First-principles data

compound & symmetry & system & method & calculated bandgap energy [eV] & experiment \\
\hline
marcasite-type ruthenium diantimonide & Pnnm, orthorhombic & (001) in-plane biaxial strain of +1.2% & B3LYP & 1.07 & unstrained RuSb2 (Pnnm): band gap = 0.33 eV (electrical transport) \\
AgAlTe2 & I-42d & -1.5% uniaxial strain along [100] & rev-vdW-DF2 & 1.25 & unstrained AgAlTe2 (chalcopyrite, I-42d): band gap = 2.2 eV \\